First-principles data

Calculations on VZn5 in Cmmm with HSE06 hybrid DFT yield a calculated VBM–CBM gap of 0.00 eV.
Calculations on Sr6S5Se in C2/m (+0.75% (001) biaxial strain) with r2SCAN meta-GGA yield a calculated VBM–CBM gap of 2.84 eV.
With r2SCAN meta-GGA, we obtain for BaPbBiTaO6 in Cm a calculated VBM–CBM gap of 2.69 eV.
Calculations on Fe2O5 in C2/m with HSE03 (remark: not the ground state) yield a calculated VBM–CBM gap of 0.00 eV.
Calculations on Pb4CdSTe4 in R-3m with r2SCAN0+SOC yield a calculated VBM–CBM gap of 0.98 eV.
Measurements on unstrained SrO (Fm-3m) find a band gap of 5.8 eV. Calculations on SrO in P63/mmc (constrained to the BaO lattice) with M06-SX yield a calculated VBM–CBM gap of 3.15 eV.
Measurements on InTe (I4/mcm) find a band gap of 0.22 eV (polycrystal, optical absorption). With HSE06 hybrid DFT, we obtain for NaCl-type InTe a calculated VBM–CBM gap of 0.00 eV.
With HISS+SOC, we obtain for Tl2HgSiSe4 in I-42m a calculated VBM–CBM gap of 1.38 eV.
Calculations on SrPdZn2In in Imm2 with HSE06 hybrid DFT yield a calculated VBM–CBM gap of 0.00 eV.
With GW (G0W0 from r2SCAN), we obtain for MgZrN2 in R-3m (-1% (0001) biaxial strain) a calculated VBM–CBM gap of 1.76 eV.
With B3PW91, we obtain for LiCdSb in F-43m a calculated VBM–CBM gap of 1.36 eV.
Calculations on Sr4Sb2O in I4mm with HSE06 hybrid DFT yield a calculated VBM–CBM gap of 1.58 eV.
With CAM-B3LYP, we obtain for chalcopyrite-type CuPN2 a calculated VBM–CBM gap of 6.59 eV.
As measured, Li2O (Fm-3m) has an optical gap of 6.6 eV (optical absorption). With HSE06 hybrid DFT, we obtain for Li2O in Pnma a calculated VBM–CBM gap of 7.52 eV.
Calculations on ordered CaAuAs0.5P0.5 in P3m1 (applied [0001]–[11-20] shear of +5.4%) with SG4 yield a calculated VBM–CBM gap of 0.00 eV.
Calculations on Na3Ag3As2 in R-3m with GW (G0W0 from r2SCAN) yield a calculated VBM–CBM gap of 0.64 eV.